First-principles data

rutile-type cobalt(II) fluoride by revTPSS → average volume per atom 11.8 Å³ per atom [lab value: volume = 11.69 Å³/atom (diffraction)]
Cs2W3O9(TeO3) in P6_3, hexagonal by r²SCAN+D3 → ε_∞ 4.15
Sr-122 (SrFe2As2) in I4/mmm, tetragonal by AM05 → Fe spin magnetic moment m_s 0.00 μB [lab value: ordered moment = 0.94 μB (for Fe)]
BaV2O6·H2O in P2_12_12_1, orthorhombic by optB86b-vdW → shear modulus of a randomly oriented polycrystal 17.9 GPa, tensile modulus (isotropic) 45.9 GPa, polycrystalline Poisson's ratio ν 0.282, elastic stiffness coefficient c11 63.0 GPa, elastic stiffness coefficient c12 31.7 GPa, elastic stiffness coefficient c13 24.7 GPa
Pb2NbO2(SeO3)2Cl in P21 by r²SCAN+D3 → calculated electronic band gap 2.76 eV [lab value: Pb2NbO2(SeO3)2Cl (monoclinic): band gap = 3.67 eV]
thenardite-type cadmium orthosilicate by B3LYP → average volume per atom 13.0 Å³ per atom
NaH in Fm-3m by r²SCAN → heat of formation -0.30 eV/atom [lab value: formation enthalpy = -56 kJ/mol, or -0.29 eV/atom (298 K, calorimetry)]
tetragonal cadmium phosphide by PBEsol → heat of formation -0.04 eV/atom [lab value: formation enthalpy = -113 kJ/mol (298 K)]
monoclinic neodymium phosphate by optB86b-vdW → average volume per atom 12.3 Å³ per atom [lab value: volume = 12.14 Å³/atom (diffraction)]
dichromium nitride (Cr2N) in P-31m, trigonal by r²SCAN → lattice parameter a 4.856 Å [lab value: a = 4.759, c = 4.438 Å (hexagonal close-packed, N superlattice, Cr-rich end of homogeneity range)]
BaTm2ZnO5 in Pnma, orthorhombic by r²SCAN → average volume per atom 13.3 Å³ per atom [lab value: volume = 13.57 Å³/atom (diffraction)]
terbium iron garnet (Tb3Fe5O12) in Ia-3d, cubic by HSE06+D3 (remark: 4f moments left out) → Fe spin magnetic moment m_s 4.01 μB
cryolite (sodium hexafluoroaluminate) by r²SCAN+rVV10 → cohesive energy 4.68 eV/atom
ruthenium dioxide (RuO2) in P4_2/mnm, tetragonal by r²SCAN → average volume per atom 10.5 Å³ per atom [lab value: volume = 10.46 Å³/atom (diffraction)]
Ba2YInTe5 in Cmc2_1, orthorhombic by r²SCAN+rVV10, corrected for spin-orbit coupling → heat of formation -1.56 eV/atom
cotunnite-type calcium hydride in Pnma, orthorhombic, r2SCAN-optimized structure by RPA → cohesive energy 2.71 eV/atom [lab value: cohesive energy = 2.75 eV per atom]
lutetium (Lu) in P6_3/mmc, hexagonal by revPBE+D3 → shear modulus of a randomly oriented polycrystal 36.0 GPa, tensile modulus (isotropic) 86.7 GPa, polycrystalline Poisson's ratio ν 0.204, elastic stiffness coefficient c11 99.0 GPa, elastic stiffness coefficient c12 28.7 GPa, elastic stiffness coefficient c13 20.6 GPa [lab value: shear modulus = 27.2 GPa (single crystal, Hill average of measured single-crystal constants), Young's modulus = 68.6 GPa, Poisson's ratio = 0.265, C11 = 86.23 GPa (hcp, single crystal, 300 K, adiabatic), C12 = 32 GPa (single crystal, ultrasonic), C13 = 28 GPa (single crystal, ultrasonic)]
L12 Zr3Al by r²SCAN → polycrystalline Poisson's ratio ν 0.257, elastic stiffness coefficient c12 76.7 GPa, elastic stiffness coefficient c13 76.7 GPa, elastic stiffness coefficient c44 79.2 GPa, elastic stiffness coefficient c66 79.2 GPa
211 MAX phase Ta2AlC by PBE → heat of formation -0.54 eV/atom
perovskite rubidium manganese fluoride in Pm-3m, cubic by RPBE (remark: of the electrons alone, at long wavelengths) → index of refraction (n) 1.58, optical anisotropy Δn 0.000 [lab value: refractive index = 1.483 (powder, at 589 nm, grain immersion)]
LuAu2 in I4/mmm by HSEsol → heat of formation -0.89 eV/atom
A15 Mo3Si in Pm-3n by r²SCAN+D3 → lattice parameter a 4.863 Å [lab value: a = 4.89 Å (cubic)]
PrRu4P12 in Im-3, cubic by PBE+D3 → compression modulus 178 GPa [lab value: bulk modulus = 207 GPa (give or take 12, at room temperature, by x-ray diffraction under pressure, on a powder)]
LaRu4P12 in Im-3, cubic by r²SCAN0 → lattice parameter a 8.023 Å [lab value: a = 8.056 Å]